Computed values

PET-MAD-S 1.6 (machine-learned potential) predicts that Al$_{2}$As$_{3}$Ga$_{2}$N (Pm) has a cell volume per atom of 19.6 Å³ per atom.

PBE gives CHf$_{2}$N$_{2}$Ti (Imm2) a cell volume per atom of 11.4 Å³ per atom.

Experiment gives LiNbO3 (R3c) a volume of 10.62 Å³/atom (293 K, diffraction). WC predicts that ferroelectric LN has a cell volume per atom of 10.6 Å³ per atom.

When Cs2GeF6 (Fm-3m) is measured, the volume is 20.18 Å³/atom (diffraction). SevenNet-0 (machine-learned potential) gives caesium hexafluorogermanate (Cs$_{2}$GeF$_{6}$) (Fm$\bar{3}$m) a cell volume per atom of 21.6 Å³ per atom.

PBEsol gives HfSnO4 (I41md) a cell volume per atom of 12.3 Å³ per atom.

r2SCAN gives C$_{5}$Hf$_{2}$Nb$_{2}$Ta (C2/m) a cell volume per atom of 11.6 Å³ per atom.

LDA predicts that zinc-blende Sn$_{0.5}$Ge$_{0.5}$ has a cell volume per atom of 27.3 Å³ per atom.

MACE-MPA-0 (machine-learned potential) gives TiSn2SiO8 (C2/m) a cell volume per atom of 10.9 Å³ per atom.

PET-OMAD-S (machine-learned potential) gives CHfNZr (P3m1) a cell volume per atom of 12.0 Å³ per atom.

PBEsol gives ordered Al$_{0.75}$Ga$_{0.25}$P (P$\bar{4}$3m) a cell volume per atom of 20.4 Å³ per atom.

PET-OMat-S (machine-learned potential) predicts that Ge$_{2}$HfRu$_{2}$Sr (Pmn2$_{1}$) has a cell volume per atom of 19.5 Å³ per atom.

PBE gives H$_{2}$KNaSSe (Pm) a cell volume per atom of 23.9 Å³ per atom.

GFN1-xTB (tight binding) predicts that Ga3AlP3Sb (Pmm2) has a cell volume per atom of 23.4 Å³ per atom.

LDA predicts that K$_{2}$NbO$_{6}$Ta (I4mm) has a cell volume per atom of 12.4 Å³ per atom.

PBE predicts that VW (Pm$\bar{3}$m) has a cell volume per atom of 14.7 Å³ per atom.

Measurements on LuTaO4 (P2/c) find a volume of 11.92 Å³/atom (diffraction). SevenNet-l3i5 (machine-learned potential) predicts that M'-lutetium orthotantalate has a cell volume per atom of 12.6 Å³ per atom.

r2SCAN gives AlGaO$_{4}$Zn (Imma) a cell volume per atom of 9.9 Å³ per atom.

PBEsol predicts that ordered CdTe$_{0.75}$S$_{0.25}$ (P$\bar{4}$3m) has a cell volume per atom of 31.3 Å³ per atom.

Experiment gives BaSnO3 (Pm-3m) a volume of 13.87 Å³/atom (diffraction). PBEsol predicts that perovskite barium tin oxide has a cell volume per atom of 14.1 Å³ per atom.

EAM (force field) predicts that Cu$_{2}$PdPt (C2/m) has a cell volume per atom of 13.0 Å³ per atom.

PBE predicts that Cl$_{12}$CsK$_{3}$La$_{2}$Li$_{2}$ (P$\bar{4}$m2) has a cell volume per atom of 30.6 Å³ per atom.

PBEsol predicts that ordered CaI$_{1.25}$Br$_{0.75}$ (Cm) has a cell volume per atom of 37.1 Å³ per atom.

PET-OMAD-S (machine-learned potential) gives L12 Pd$_{3}$Pt a cell volume per atom of 14.6 Å³ per atom.

PBE+D3(BJ) gives Mo2S3Se (C2/m) a cell volume per atom of 17.9 Å³ per atom.

PBEsol predicts that InGaPSb (Pmc21) has a cell volume per atom of 26.7 Å³ per atom.

PET-MAD-S 1.6 (machine-learned potential) gives ordered W$_{0.2}$Mo$_{0.8}$ (Fmmm) a cell volume per atom of 15.9 Å³ per atom.

Measurements on Co2SnTi (Fm-3m) find a volume of 13.96 Å³/atom (diffraction). MACE-MPA-0 (machine-learned potential) predicts that Heusler Co$_{2}$SnTi (Fm$\bar{3}$m) has a cell volume per atom of 13.9 Å³ per atom.

When KBiS2 (R-3m) is measured, the volume is 27.18 Å³/atom (293 K, diffraction). PBEsol predicts that KBiS2 (P4/mmm) has a cell volume per atom of 24.9 Å³ per atom.

PBE predicts that ordered Zr$_{0.5}$Ti$_{0.5}$Si (Pmn2$_{1}$) has a cell volume per atom of 16.4 Å³ per atom.

PBEsol+D3(BJ) predicts that ordered GaSe$_{0.5}$S$_{0.5}$ (P3m1) has a cell volume per atom of 21.8 Å³ per atom.

PET-MAD-S 1.6 (machine-learned potential) gives ordered AlP$_{0.5}$Sb$_{0.5}$ (Pm) a cell volume per atom of 24.6 Å³ per atom.

WC predicts that H$_{3}$NaZn (Pm$\bar{3}$m) has a cell volume per atom of 9.7 Å³ per atom.